We ran r²SCAN on ZrO$_{2}$ (P4$_{2}$/nmc, no. 137) and found that its energy of the self-trapped electron level below the conduction band edge is 0.91 eV, its energy gain on self-trapping of an excess electron is 0.13 eV and its self-trapping energy of a metal- or metalloid-centered electron polaron is 0.13 eV. When ErZr$_{3}$Ir$_{2}$ (Pmc2$_{1}$, no. 26) is calculated with r²SCAN, the atomic volume is 21.1 A^3/atom. When La$_{2}$ZnO$_{4}$ (Cmce, no. 64) (element: O, face: (1 0 1)) is calculated with r²SCAN, the surface oxygen vacancy formation energy is 4.58 eV. When Y2Ti3O9 (Pnma) is calculated with r²SCAN, the atomic volume is 11.7 A^3/atom. Experimentally, ZrSiTe (P4/nmm) has a volume of 21.66 Å³/atom (295 K, diffraction). When ZrSiTe (P4/nmm, no. 129) is calculated with r2SCAN+D4, the atomic volume is 22.6 A^3/atom. We ran r2SCAN+U+rVV10 on LiMnO(AsO$_{4}$) (P$\bar{1}$, no. 2) and found that its atomic volume is 10.2 A^3/atom. We ran r2SCAN+rVV10 on double perovskite Cs$_{2}$NaTbCl$_{6}$ and found that its atomic volume is 30.3 A^3/atom. When a neutral O vacancy in double perovskite Ba$_{2}$NiOsO$_{6}$ is calculated with r²SCAN, the ΔM$_{tot}$ per vacancy is 2 μ_B. We ran r²SCAN on the (013) surface of Al3SiCN3 (Pm) and found that its surface energy γ is 2.55 J m-2. We ran r²SCAN on ordered AlSb$_{0.125}$As$_{0.875}$ (F$\bar{4}$3m, no. 216) and found that its shear elastic modulus is 43 GPa and its Young's modulus of elasticity is 107 GPa. We ran learned potential, on a structure that it relaxed and DFT didn't on the (110) surface of Ti$_{5}$Te$_{4}$ (I4/m, no. 87) (slab: large) and found that its ΔE_F* (MLFF energy and relaxation, not DFT-relaxed) is -1.428 eV. When Nb3SnH (Ama2) (face: (1 1 0), rich: Sn) is calculated with r²SCAN, the E$_{surf}$ of the energetically preferred (110) termination in the Sn-rich limit is 1.45 J m-2 and the work function Φ of the lowest-energy (110) surface termination at the Sn-rich limit is 4.17 eV. We ran PBEsol on Sr$_{7}$Mg$_{16}$RhP$_{16}$ (Cm, no. 8) and found that its computed VBM–CBM gap is 0.00 eV. Experimentally, CaLu2O4 (Pnma) has a volume of 13.29 Å³/atom (diffraction). We ran PBEsol on CaLu$_{2}$O$_{4}$ (Pnma, no. 62) and found that its atomic volume is 12.9 A^3/atom. We ran r²SCAN on GdGa$_{3}$ (P6$_{3}$/mmc, no. 194) and found that its elongation of the equilibrium crystal habit is 1.08, its equilibrium morphology flatness is 1, its area fraction of the dominant facet family in the Wulff shape is 37 %, its Wulff-averaged surface energy is 1.081 J m-2, its formation energy E$_{f}$ of 5 nm NPs is -0.410 eV/atom and its equilibrium crystal shape (ECS) sphericity Ψ is 0.96. We ran the study of a defect (r2SCAN, against HSE06's band edges) on P substituting for S in spinel AgIn$_{5}$S$_{8}$ and found that its defect formation energy (DFE) with E$_{F}$ at the center of the band gap, under defect-favoring growth conditions is 1.40 eV. When In3GaO6 (R-3) is calculated with HSE06, the computed VBM–CBM gap is 3.03 eV. We ran r2SCAN+rVV10 on HgCN$_{5}$H$_{2}$ (P2$_{1}$/c, no. 14) and found that its total magnetic moment per atom is 0.00 μ_B/atom. We ran HSE06+TS on InSbSe$_{3}$ (Cmc2$_{1}$, no. 36) (scheme: MBD-FI, parts: layers) and found that its E$_{exf}$ (HSE06+TS) is 16.9 meV/Å^2. We ran r²SCAN on the (112) surface of TiSn$_{4}$O$_{10}$ (P$\bar{1}$, no. 2) and found that its surface energy γ is 1.10 J m-2. We ran HSE06 on BaSrMgTeO$_{6}$ (F$\bar{4}$3m, no. 216) and found that its ε$_{∞}$ is 3.48, its lowest optical phonon frequency ω$_{opt}$(Γ) is 29 cm^-1 and its highest Γ-point phonon frequency including LO–TO splitting is 774 cm^-1. Experimentally, Li2ZrO3 (C2/c) has a formation enthalpy of -1762 kJ/mol (298 K, Kubaschewski's thermochemical tables). We ran r²SCAN on Li$_{2}$ZrO$_{3}$ (C2/m, no. 12) and found that its formation enthalpy is -2.92 eV/atom. We ran r2SCAN+rVV10, without spin-orbit coupling, at 300 K on Zn$_{3}$TeS$_{2}$ (Cc, no. 9) and found that its DOS effective mass of electrons m$_{de}$ is 0.17 m_e and its hole DOS mass is 1.02 m_e. We ran r²SCAN on Li8Cd (I4/mmm) and found that its bulk modulus B$_{0}$ is 17 GPa.